Simulation summary

When Hf$_{2}$Ag in I4/mmm, #139 is calculated with PBEsol, the volume per atom is 19.9 Å^3/atom. We ran r2SCAN on Cu3Au-type ZrIr$_{3}$ and found that its volume per atom is 15.5 Å^3/atom. Experimentally, it has a volume of 15.33 Å³/atom (diffraction). We ran r2SCAN on Sr$_{2}$Pt$_{4}$P$_{3}$ in I$\bar{4}$m2, #119 and found that its volume per atom is 18.9 Å^3/atom. We ran r2SCAN on CdZnSe$_{2}$ in P$\bar{4}$m2, #115 and found that its volume per atom is 25.6 Å^3/atom. We ran HSE06 on Bi$_{4}$Si$_{3}$O$_{12}$ in I$\bar{4}$3d, #220 and found that its volume per atom is 14.6 Å^3/atom. Experimentally, it has a volume of 14.28 Å³/atom (diffraction). When Ag3AsSe4 in Pmn21 is calculated with r2SCAN, the volume per atom is 25.3 Å^3/atom. When TaSe$_{5}$ in Cmcm, #63 is calculated with r2SCAN+rVV10, the volume per atom is 24.8 Å^3/atom. When Ho$_{3}$CoO$_{6}$ in Cmc2$_{1}$, #36 is calculated with r2SCAN+rVV10, the volume per atom is 12.9 Å^3/atom. We ran HSE06 on ErVO3 in Pnma and found that its volume per atom is 11.0 Å^3/atom. We ran r2SCAN+rVV10 on InGe in F$\bar{4}$3m, #216 and found that its volume per atom is 28.6 Å^3/atom. We ran r2SCAN on SmTiPt$_{6}$ in P4/mmm, #123 and found that its volume per atom is 16.4 Å^3/atom. We ran r2SCAN on NaNd(SO$_{4}$)$_{2}$ in P$\bar{1}$, #2 and found that its volume per atom is 12.8 Å^3/atom. When it is measured, the volume is 13.00 Å³/atom (diffraction). We ran r2SCAN on Mg16Co15PtGe16 in I-42m and found that its volume per atom is 15.4 Å^3/atom. We ran r2SCAN on Ti3GeC in Cmcm and found that its volume per atom is 13.8 Å^3/atom. When Ag$_{4}$Sn$_{3}$Se$_{8}$ in P4$_{1}$32, #213 is calculated with r2SCAN+rVV10, the volume per atom is 23.4 Å^3/atom. When Li$_{2}$Ba$_{4}$Cd$_{3}$As$_{6}$ in Cmcm, #63 is calculated with r2SCAN, the volume per atom is 27.1 Å^3/atom. We ran r2SCAN on hexagonal C40 TiSi$_{2}$ and found that its volume per atom is 14.0 Å^3/atom. Measurements on TiSi2 (Fddd) find a volume of 14.14 Å³/atom (diffraction). When ν-DyBO3 in P-1 is calculated with r2SCAN, the volume per atom is 11.1 Å^3/atom. When Pd$_{72}$PtSi$_{23}$ in P1, #1 is calculated with r2SCAN, the volume per atom is 14.6 Å^3/atom. We ran r2SCAN on delafossite CuGaO$_{2}$ in R$\bar{3}$m, #166 and found that its volume per atom is 10.9 Å^3/atom. In experiments on it, the volume is 11.32 Å³/atom (diffraction). We ran revTPSS on CaPd$_{6}$Bi in P4/mmm, #123 and found that its volume per atom is 16.7 Å^3/atom. We ran r2SCAN+U+rVV10 on MnRh2O4 in Fd-3m and found that its volume per atom is 11.4 Å^3/atom. We ran r2SCAN on HgCd$_{2}$Se$_{3}$ in Cc, #9 and found that its volume per atom is 29.1 Å^3/atom. We ran r2SCAN+rVV10 on ZnTe (ISPIN = 1) and found that its volume per atom is 28.1 Å^3/atom. As measured, ZnTe (F-43m) has a volume of 28.08 Å³/atom (diffraction).